Crystal	Space group	System	Functional	Average volume per atom [A^3/atom]	experiment
orthorhombic MnAl6	Cmcm, orthorhombic	-	HSE	15.0	-
Ga5NPAs3	P1	Cm order with 42% unlike pairs	GFN1-xTB (tight binding)	21.0	-
Ca2AgCuAs2	P-6m2	-	MACE-MPA-0 (machine-learned potential)	21.7	-
tetragonal Sr4SSe3	P4/mmm, tetragonal	-	HSE	30.0	-
cubic yttrium dialuminide	Fd-3m, cubic	-	GGA-PBEsol	19.8	-
monoclinic C2H6Cd	P2_1/c, monoclinic	at 6 GPa	optPBE-vdW	8.2	C2H6Cd (P21/c) at ambient pressure: volume = 11.16 Å³/atom (150 K, diffraction)
monoclinic Mg4NiPtS8	C2/m, monoclinic	-0.8% uniaxial strain along [100]	PET-OMAD-S (machine-learned potential)	19.1	-
Zn4S2SeTe	Pm	-2.4% biaxial strain in the (001) plane	Stillinger-Weber (force field)	22.3	-
triclinic Cd2Hg2Te3S	P1, triclinic	-	mBEEF	32.7	-
tetragonal Ba4Sn3O10	I4/mmm, tetragonal	-	SevenNet-0 (machine-learned potential)	15.7	-
orthorhombic palladium monoantimonide	Cmcm, orthorhombic	-	r²SCAN	20.6	PdSb (P63/mmc): volume = 20.10 Å³/atom (diffraction)
tetragonal Fe2Co5Ni	I4/mmm, tetragonal	-1% uniaxial strain along [001]	PET-OMat-S (machine-learned potential)	11.0	-
trigonal Cd2Al2Se3Te2	P-3m1, trigonal	+3% biaxial strain in the (0001) plane	PET-MAD-S 1.6+D3(BJ) (machine-learned potential)	28.0	-
WFe3Ni4	I4/mmm	-	SevenNet-l3i5 (machine-learned potential)	11.7	-
rhombohedral KTlCl2	R-3m, rhombohedral	-	MS2	32.2	-
monoclinic Mg2CrTaN4	P2/m, monoclinic	+1.5% uniaxial strain along [100]	HSE	10.0	-
Ag3Zn6Ga2BO12	I222	-	GGA-PBEsol	11.8	-
orthorhombic CBr4N2S3	Pna2_1, orthorhombic	at 2 GPa	r2SCAN+D3(BJ)	21.2	-
orthorhombic AlGa3N4	Amm2, orthorhombic	-	HSE	11.6	-
monoclinic CuSnSiP3	Cm, monoclinic	-	GGA-PBEsol	19.8	-
tetragonal Ru2NiAl3	P4/mmm, tetragonal	+0.8% uniaxial strain along [001]	GGA-PBEsol	12.8	-
fcc argon	Fm-3m, cubic	-	rVV10	33.9	-
scheelite-type lead tungsten oxide	I4_1/a, tetragonal	-	SevenNet-l3i5 (machine-learned potential)	15.8	volume = 14.99 Å³/atom (290 K, diffraction)
monoclinic Ag2Sb2SeS5	Cm, monoclinic	at 1.5 GPa	r²SCAN	24.0	-
AgBi2PSe2	I-4m2	-	GGA-PBEsol	31.3	-
beta-Y2NCl3	C2/m	-1.2% uniaxial strain along [010]	r²SCAN	22.8	unstrained Y2NCl3 (C2/m): volume = 21.86 Å³/atom (diffraction)
cubic Y3ScIn4	Im-3m, cubic	-	PET-OMAD-S (machine-learned potential)	24.6	-
DyTi2InGa3	Fmm2	-	MACE-MPA-0 (machine-learned potential)	18.7	-
trigonal In5BAs4Sb2	P3m1, trigonal	-	PET-OMAD-S (machine-learned potential)	27.8	-
Sc3CoAg2	Cmmm	-	PET-OMat-S (machine-learned potential)	18.6	-
monoclinic Rb2AuCuSe2	C2/m, monoclinic	-	r²SCAN	34.4	-
tetragonal BaYFe2O5	P4/mmm, tetragonal	-	SevenNet-0 (machine-learned potential)	13.5	volume = 12.95 Å³/atom (diffraction)